First-principles data

VPBr (space group P-6m2) by LDA => formation energy per atom -0.5 eV per atom
ordered Ta0.5Nb0.5As0.5P0.5 (space group Cm), uniaxial [010] strain of +1.5% by PET-OMAD-S (machine-learned potential) => cell volume per atom 16 Å³/atom
Sn3Pb3SeS2Te3 (space group Cm) by rVV10 (remark: doubtful: the gap is so narrow that the bands may be inverted) => conduction-band effective mass 0.13 m0
WMo5N6 (space group C2/m), [100], [001] shear strain component = +1.12% by PBE => near-Fermi-level density of states (DOS, window half-width ≈ 0.4 eV) 0.484 states/eV per atom, strain energy 1.044 meV/atom, shear stress component 2.968 GPa
alpha-lithium nitride by LDA => total (electronic + ionic) dielectric constant 11 [experimental value: static permittivity 10.5 (in the basal plane, infrared reflectivity)]
HgAlGaS4 (space group P2), [010], [100] shear strain component = +1.5% by PBEsol => strain energy 0.509 meV/atom, shear stress component 0.493 GPa
MgSnBi2 (space group R3m) by LDA+SOC (remark: doubtful: it includes the strain energy of another functional's geometry) => formation energy per atom 0.0 eV per atom
Zr2As3PS12 (space group Pm), [001], [010] shear strain component = +2.25% by PBE => conduction-band effective mass 0.85 m0
Sb2AlP3 (space group Cm) by PBEsol => computed Eg 0.0 eV
PbSi5C3Ge3 (space group P3m1), +2.25% uniaxial strain along [1-100], other dimensions held by MACE-MPA-0 (machine-learned potential) => strain energy 3.530 meV/atom, tension-positive uniaxial stress 2.897 GPa
Fe3Ni3Cd2C2 (space group P4mm) by PET-OMat-S (machine-learned potential) => lowest optical-branch frequency at the BZ center (negative for an imaginary mode) 94.84 1/cm
Na3As-type sodium antimonide by WC => cell volume per atom 29 Å³/atom [experimental value: volume 29.48 Å³/atom (diffraction)]
SnPbSSe, two-dimensional crystal, biaxially strained in plane by -1.5% by GLLB-SC => computed min. direct gap 2.290 eV
CaZn2PBi (space group Pmmm) by r²SCAN+D3(BJ) => near-Fermi-level density of states (DOS, window half-width ≈ 0.2 eV) 0.174 states/eV per atom
CuCrO2 (space group R-3m) by LDA (remark: not the ground state) => maximum local spin moment 2.748 Bohr magnetons [experimental value: ordered moment 2.8 μB (single crystal, for Cr, 5 K, neutron diffraction)]
TaWS4 (space group P-3m1) by PBE+D3(BJ) => cell volume per atom 18 Å³/atom
HfSnO4 (space group Cmmm), (010) plane strained biaxially by -0.8% by PBEsol => maximum first-shell Sn–neighbour separation r_max 2.076 angstrom, relative change in the (010) interplanar spacing 0.257 %
Mo4SSe7 (space group Pm), +3% biaxial strain in the (001) plane, other dimensions held by r²SCAN+D3(BJ) => computed min. direct gap 1.089 eV
PdNi3Ge2Si2 (space group Pm), (001) plane strained biaxially by -0.5% by PBEsol => near-Fermi-level density of states (DOS, window half-width ≈ 0.2 eV) 0.282 states/eV per atom, strain energy 0.630 meV/atom, average in-plane stress (tensile positive) -1.371 GPa
wurtzite aluminum phosphide, uniaxial [1-100] strain of +1% by PET-OMat-S+D3(BJ) (machine-learned potential) => strain energy 0.755 meV/atom, tension-positive uniaxial stress 1.203 GPa
B1 potassium bromide by PBEsol+D3(BJ) => computed Eg 4.2 eV [experimental value: band gap 7.4 eV (rock salt, mostly low-temperature values)]
SiGeP2O (space group P21), +1.5% biaxial strain in the (010) plane by PBE+D3(BJ) => computed min. direct gap 1.605 eV
rubidium hydroxide (space group Cmcm), (001) plane strained biaxially by +2% by PBE => conduction-band effective mass 0.49 m0
PdNi3SiGe3 (space group Pm) by r2SCAN => density 8.017 g/cc, mean distance to the closest neighbouring atom 2.355 angstrom, lattice parameter a 5.400 angstrom, b lattice parameter 3.438 angstrom, cell length c 5.896 angstrom, β angle of the conventional unit cell 90.05 °
HfTiO4 (space group C2/m) by HSE06 => computed min. direct gap 4.553 eV
ordered In0.4Ga0.4Al0.2P (space group R3m), at 1 GPa by PBE => mh* (harmonic average over directions) 0.210 m0
In3P2Sb (space group Imm2), +6.75% shear strain between [010] and [100] by PET-OMat-S (machine-learned potential) => strain energy 7.358 meV/atom, shear stress component 1.174 GPa
Na3NbS4 (space group P-43m) by PBEsol => incompressibility 9 GPa
PrHg2 (space group P6/mmm), [1-100], [0001] shear strain component = +2.4% by PBE (remark: not the ground state) => near-Fermi-level density of states (DOS, window half-width ≈ 0.2 eV) 1.910 states/eV per atom, mean Fermi speed 1.580 10⁵ m/s, near-EF spin polarization 78.66 %, maximum local spin moment 2.255 Bohr magnetons, strain energy 0.710 meV/atom, shear stress component 0.387 GPa
ordered GaP0.875Sb0.125 (space group Cm), uniaxial [010] strain of +4.5% by HSE06@PBE => computed Eg 0.9 eV
cubic gallium arsenide by PBE+D2 => conduction-band effective mass 0.04 m0 [experimental value: electron mass 0.067 m_e (zinc blende, 0 K)]
In2ScAlO6 (space group P-6m2) by LDA (remark: doubtful) => mh* (harmonic average over directions) 2.442 m0